Computed values

With GGA-PBEsol, we obtain for β-BiKSe2 a heat of formation of -0.8 eV per atom.

Calculations on V2AlC MAX phase (P63/mmc) with r2SCAN+D4 yield an elastic constant C33 of 354 GPa, an elastic constant C44 of 162 GPa and an elastic constant C66 of 134 GPa.

With LAK, we obtain for Li (Im-3m) a volume of 21 Å3/atom. Measurements on Li (Im-3m) find a volume of 21.61 Å³/atom (293 K, diffraction).

With rVV10, we obtain for orthorhombic perovskite MgNaF3 a volume of 11 Å3/atom. As measured, MgNaF3 (Pnma) has a volume of 11.15 Å³/atom (50 K, diffraction).

With r2SCAN+rVV10, we obtain for OsO4 (C2/c) an a of 9.172 angstrom, a unit-cell parameter b of 4.332 angstrom, a lattice parameter c of 8.329 angstrom and a lattice parameter β of 116.58 deg.

Calculations on L12 Pt3Lu (Pm-3m) with GGA-PBEsol yield a volume of 16 Å3/atom. As measured, it has a volume of 16.33 Å³/atom (diffraction).

Calculations on ZrCuRbS3 (Cmcm) with rVV10 yield an a of 3.797 angstrom, a unit-cell parameter b of 14.540 angstrom and a lattice parameter c of 9.893 angstrom. In the lab, it shows a = 3.76 Å (single crystal, 293 K, single-crystal X-ray diffraction, on the paper's own axes).

With r2SCAN+U+rVV10, we obtain for cubic FeNaCs2Cl6 a theoretical direct gap Eg^dir of 2.33 eV. In the lab, FeNaCs2Cl6 (Fm-3m) shows a band gap of 2.07 eV.

Calculations on MnBi2Te4 (R-3m) with LAK yield an elastic constant C33 of 29.3 GPa, an elastic constant C44 of 9.3 GPa and an elastic constant C66 of 14.0 GPa.

With HSE, we obtain for Heusler LiPd2Ge (Fm-3m) a θD of 294 K. When LiPd2Ge (Fm-3m) is measured, the Debye temperature is 244 K (from the heat capacity's T³ term, on a polycrystal).

Calculations on Li2BeF4 (R-3) with AM05 yield a volume of 11 Å3/atom. As measured, it has a volume of 10.82 Å³/atom (diffraction).

Calculations on Nb6K4O17 (Pna2_1) with r2SCAN+rVV10 (remark: without LO-TO splitting) yield a highest phonon wavenumber at q = 0 (without LO–TO splitting) of 924 cm⁻¹.

Calculations on EuK2SiSe5 (P2_1/c) with GGA-PBEsol (remark: in its own antiferromagnetic order) yield a net magnetization of 0.0 μB per atom.

With BEEF-vdW, we obtain for AuLaSb2 (P4/nmm) a heat of formation of -0.7 eV per atom.

With r2SCAN+D3, we obtain for B20 MnSi (P2_13) a net magnetization of 1.0 μB per atom. When it is measured, the saturation moment per atom is 0.2 μB (B20, spontaneous moment per Mn; helimagnetic in zero field).

With vdW-DF2, we obtain for fluorite CdF2 an a of 5.547 angstrom. Experiment gives CdF2 (Fm-3m) a = 5.411 Å (fluorite).